{"compound": "HfC", "space_group": "P63/mmc", "method": "PET-MAD-S 1.6 (machine-learned potential)", "volume per atom [Å³/atom]": 14.9}
{"compound": "SiGe", "space_group": "P3m1", "system": "at 1 GPa", "method": "GFN1-xTB (tight binding)", "remark": "without LO-TO splitting", "highest phonon wavenumber at q = 0 (without LO–TO splitting) [cm-1]": 444, "experiment": "Si0.5Ge0.5 (diamond-type random alloy, Fd-3m): highest zone-centre phonon 490 cm⁻¹ (film, 300 K, Raman scattering)"}
{"compound": "monoclinic HfO2", "method": "PET-MAD-S 1.6 (machine-learned potential)", "volume per atom [Å³/atom]": 11.6, "experiment": "volume 11.53 Å³/atom (diffraction)"}
{"compound": "orthorhombic Al5AsP4", "space_group": "Imm2, orthorhombic", "method": "GFN1-xTB (tight binding)", "remark": "without LO-TO splitting", "highest phonon wavenumber at q = 0 (without LO–TO splitting) [cm-1]": 410}
{"compound": "trigonal C3GeSi3Sn", "space_group": "P3m1, trigonal", "system": "+2.4% (11-20) biaxial strain", "method": "DFT (r2SCAN)", "calculated VBM–CBM gap [eV]": 0.00}
{"compound": "monoclinic Ni-Ga compound Ni3Ga4", "space_group": "C2/m, monoclinic", "system": "+1.5% [010]/[100] shear strain", "method": "DFT (PBEsol)", "mean density of states in a window of roughly ±0.2 eV centred on E_F [states/eV per atom]": 0.460, "strain energy [meV per atom]": 0.330, "stress in shear [GPa]": 0.499}
{"compound": "Heusler Co2FeGe", "method": "PW91", "remark": "doubtful", "mean density of states in a window of roughly ±0.2 eV centred on E_F [states/eV per atom]": 0.776, "spin polarisation near the Fermi level [%]": -49.77}
{"compound": "rhombohedral AlBN2", "space_group": "R3m, rhombohedral", "method": "DFT (r2SCAN)", "remark": "doubtful", "m_h* (harmonic average over directions) [m0]": 0.676}
{"compound": "monoclinic As3Ga5InP3", "space_group": "Cm, monoclinic", "system": "-2.25% (001) biaxial strain", "method": "DFT (LDA)", "calculated VBM–CBM gap [eV]": 0.59}
{"compound": "cubic cesium rubidium manganese fluoride (CsRbMnF6)", "space_group": "F-43m, cubic", "method": "PBE+U", "volume per atom [Å³/atom]": 19.3}
{"compound": "tetragonal strontium lead titanium oxide (SrPbTi2O6)", "space_group": "P4/mmm, tetragonal", "method": "DFT (r2SCAN)", "calculated VBM–CBM gap [eV]": 2.31, "experiment": "Pb0.5Sr0.5TiO3 (alloy): optical gap 3.55 eV (film)"}
{"compound": "orthorhombic tantalum vanadium phosphide (TaVP2)", "space_group": "Imm2, orthorhombic", "method": "MACE-MPA-0 (machine-learned potential)", "min. optical phonon freq. at Γ (imag. as negative) [cm-1]": 160.2}
{"compound": "AlIn3Bi4", "space_group": "P-43m", "method": "DFT (PBE)", "volume per atom [Å³/atom]": 38.3}
{"compound": "Ru", "method": "DFT (r2SCAN)", "volume per atom [Å³/atom]": 13.6, "experiment": "volume 13.57 Å³/atom (diffraction)"}
{"compound": "trigonal MoS2Se2W", "space_group": "P3m1, trigonal", "method": "GW (G₀W₀@PBE)", "calculated VBM–CBM gap [eV]": 1.10, "experiment": "MoS2Se2W (alloy, P63/mmc): optical gap 1.74 eV (nanostructure, UV-Vis absorbance)"}
{"compound": "cubic tantalum arsenide (TaAs)", "space_group": "F-43m, cubic", "method": "DFT (PBEsol)", "volume per atom [Å³/atom]": 23.7}